{"formula": "WMo2CrN4", "sg": "P3m1", "case": "-1.5% biaxial strain in the (0001) plane", "xc": "MACE-MPA-0 (machine-learned potential)", "E_strain [meV per atom]": 10.63, "average in-plane normal stress (+ tensile, − compressive) [GPa]": -12.19}
{"formula": "CrPtTe4", "sg": "P2/m", "xc": "r2SCAN", "net magnetic moment μ [μB/atom]": 0.46}
{"formula": "NbMoRu6", "sg": "P4/mmm", "xc": "r2SCAN", "density of states within about 0.2 eV of the Fermi energy [states/eV per atom]": 0.989}
{"formula": "CdSbS2Br", "sg": "C2/m", "xc": "PBE", "mean atomic volume [Å³ per atom]": 25.8, "measured": "volume = 24.56 Å³/atom (293 K, diffraction)"}
{"formula": "AgLi5AlSn", "sg": "R3m", "case": "uniaxial strain ε = -0.8% along [0001]", "xc": "PBEsol", "calculated Eg [eV]": 0.00}
{"formula": "Au (gold)", "sg": "Im-3m", "xc": "PW91", "average Fermi velocity [10⁵ m/s]": 13.68, "elastic stiffness constant C11 [GPa]": 129.3, "elastic stiffness constant C12 [GPa]": 139.1, "elastic stiffness constant C44 [GPa]": 52.76}
{"formula": "MgGeN2", "sg": "P3m1", "case": "-2.25% biaxial strain in the (0001) plane", "xc": "MS2", "mean atomic volume [Å³ per atom]": 11.6}
{"formula": "InAlN2", "sg": "P3m1", "case": "uniaxial strain ε = +2% along [0001]", "xc": "PBE", "lowest optical-branch frequency at the BZ center (negative for an imaginary mode) [cm^-1]": 143.3}
{"formula": "Pb2SSe", "sg": "R-3m", "case": "uniaxial strain ε = -0.5% along [1-100]", "xc": "PBE", "mean atomic volume [Å³ per atom]": 28.5}
{"formula": "SrBiO3", "sg": "P2_1/c", "case": "(001) plane strained biaxially by +4.5%, remaining dimensions unchanged", "xc": "r2SCAN", "remark": "doubtful", "harmonic mean of the directional hole effective masses [m_0]": 0.979, "E_strain [meV per atom]": 50.11}
{"formula": "Al2SeS", "sg": "R3m", "xc": "SevenNet-0+D3(BJ) (machine-learned potential)", "E_form [eV per atom]": -0.78}
{"formula": "GaScNAs", "sg": "P3m1", "case": "using the GaAlNAs cell parameters", "xc": "r2SCAN", "density of states within about 0.2 eV of the Fermi energy [states/eV per atom]": 0.075}
{"formula": "LiSb2", "sg": "Cmcm", "case": "(100) plane strained biaxially by +1.5%, remaining dimensions unchanged", "xc": "PBEsol", "mean NN distance [Å]": 2.996, "shortest center-to-vertex distance in the Li coordination polyhedron [Å]": 2.940, "first-shell Li bond distance (max.) [Å]": 3.277}
{"formula": "rock-salt PbTe", "sg": "Fm-3m", "case": "-2% biaxial strain in the (001) plane", "xc": "GFN1-xTB (tight binding)", "E_strain [meV per atom]": 24.34, "average in-plane normal stress (+ tensile, − compressive) [GPa]": -6.634}
{"formula": "CaF2 (calcium difluoride)", "sg": "P4/mmm", "xc": "SCAN", "remark": "doubtful: it includes the strain energy of another functional's geometry", "relative energy E_rel (reference: Pnma structure) [meV per atom]": 210.7}
{"formula": "Fe2PtNi", "sg": "I4/mmm", "xc": "LDA", "remark": "doubtful: it includes the strain energy of another functional's geometry", "E_form [eV per atom]": -0.11}
{"formula": "Cd2SeS", "sg": "P-4m2", "case": "-1% uniaxial strain along [100]", "xc": "PBEsol", "mean atomic volume [Å³ per atom]": 26.4}
{"formula": "Ba2CaWO6", "sg": "I4/m", "case": "+1.2% biaxial strain in the (110) plane", "xc": "PBEsol", "E_strain [meV per atom]": 3.024, "average in-plane normal stress (+ tensile, − compressive) [GPa]": 2.959}
{"formula": "In2Ga2SiO8", "sg": "C2/m", "xc": "SevenNet-0 (machine-learned potential)", "lowest optical-branch frequency at the BZ center (negative for an imaginary mode) [cm^-1]": -119.9}
{"formula": "InGaAlP3", "sg": "Imm2", "xc": "HSE06@PBE", "calculated direct gap Eg,dir [eV]": 2.315}
{"formula": "Zr2TiPdSi4", "sg": "Pm", "case": "(001) plane strained biaxially by -3.6%, remaining dimensions unchanged", "xc": "PET-MAD-S 1.6 (machine-learned potential)", "E_strain [meV per atom]": 46.38, "average in-plane normal stress (+ tensile, − compressive) [GPa]": -13.61}
{"formula": "LiBi6Se8", "sg": "R-3", "xc": "PET-OMAD-S (machine-learned potential)", "Voigt–Reuss–Hill shear modulus [GPa]": 12.95, "modulus of elasticity (Hill average) [GPa]": 34.77, "elastic stiffness constant C11 [GPa]": 54.44, "elastic stiffness constant C12 [GPa]": 22.18, "elastic stiffness constant C13 [GPa]": 27.88, "elastic stiffness constant C33 [GPa]": 69.46}
{"formula": "Ti4CN3", "sg": "Cmmm", "case": "under biaxial strain of +2% in the (001) plane", "xc": "PBEsol", "mean atomic volume [Å³ per atom]": 9.7}
{"formula": "NaBH4 (sodium tetrahydridoborate)", "sg": "Cmcm", "xc": "r2SCAN+D3(BJ)", "calculated direct gap Eg,dir [eV]": 7.177}